Computed values

## Fe2Ni [Fm-3m]
DFT (LDA) results
net magnetic moment: 2.06 μB per atom

## NbRu4MoC6 [P-6m2], [0001] axis strained uniaxially by +1.5%
DFT-PBEsol results
lattice constant a: 2.881 Å
lattice constant c: 16.72 Å
density: 9.195 g/cm³
mean distance to the nearest neighbour: 2.146 Å
shortest distance from Ru to its first shell of neighbours: 2.121 Å
longest distance from Ru to its first shell of neighbours: 2.196 Å

## ordered Ta0.5Nb0.5Co2 [P-6m2], biaxial ε_∥ = -0.8%, (0001) plane
DFT-PBE results
density of states within about 0.4 eV of the Fermi level: 1.486 states/eV per atom
spin polarisation near the Fermi level: -6.38 %
largest spin moment on one atom: 0.478 μB
energy relative to the unstrained cell: 2.444 meV/atom
mean in-plane stress, positive in tension: -3.018 GPa

## HfN [P63/mmc]
DFT (r2SCAN) results
remark: without LO-TO splitting
highest zone-center phonon frequency: 656 cm⁻¹

## AgInBi2 [P-6m2]
DFT (LDA) results
remark: doubtful
density of states within about 0.2 eV of the Fermi level: 0.565 states/eV per atom

## NaGe3P3 [Pmc2_1], biaxial ε_∥ = -3%, (001) plane
PET-OMat-S+D3(BJ) (machine-learned potential) results
volume: 21.0 Å³ per atom
observed: unstrained NaGe3P3 (Pmc21): volume 22.51 Å³/atom (93 K, diffraction)

## scheelite-type YVO4 [I41/a]
GW (G0W0@PBEsol) results
computed smallest direct gap: 4.759 eV
observed: YVO4 (I41/amd): band gap 3.5 eV (host of activated phosphor)

## L10 NiCu, biaxial ε_∥ = -1.6%, (001) plane
DFT-PBEsol results
remark: without LO-TO splitting
highest zone-center phonon frequency: 290 cm⁻¹